First-principles data

manganese phosphorus triselenide in C2/m, two-dimensional structure, 1 layer / LDA (remark: not the ground state) / calculated band gap 0.00 eV [expt.: bulk MnPSe3 (R-3): band gap = 2.5 eV]
BN in P-6m2, sheet, 1 layer / LDA / effective mass of electrons 0.89 m0
wurtzite AlAs in P63mc, neutral Al vacancy, 72-atom cell / r2SCAN+D4 (remark: doubtful) / net spin magnetization integrated over the cell 0.499 Bohr magnetons / largest local spin magnetic moment μ_spin 0.088 Bohr magnetons
Ti3GeO8 in P3m1 / HSE06 / calculated band gap 5.11 eV
cubic BaZrO3 in Pm-3m / HSEsol / calculated band gap 4.66 eV [expt.: band gap = 5.0 eV (perovskite, powder, optical spectroscopy)]
alpha2-trititanium aluminide / HSE06 / calculated band gap 0.00 eV [expt.: band gap = 0 eV (metallic, no gap)]
Sb2SeTe2 in R3m, two-dimensional structure, 1 layer / HSE03 (remark: doubtful) / electron affinity 4.57 eV
La2Ti2SiO9 in C2/m, neutral V_La center (7-fold site), 28-atom cell / r2SCAN+rVV10 / calculated largest gap near E_F 1.283 eV / calculated ε(lowest unoccupied) − ε(highest occupied) 0.000 eV
rock-salt zirconium nitride in Fm-3m, neutral V_Zr center, 54-atom cell, Zr-rich / PBE (remark: doubtful) / E_f 2.89 eV
3R-copper indium oxide(10-10), 5.8 Å film / PBE / E_vac − E_F 5.55 eV
PdCuSn2 in Pnnm / PBE / mean atomic volume 20.5 Å^3/atom
Ga3Al2N5 in R3m, neutral V_Al center (site 2 of 2), 40-atom cell / PBEsol / largest local spin magnetic moment μ_spin 0.428 Bohr magnetons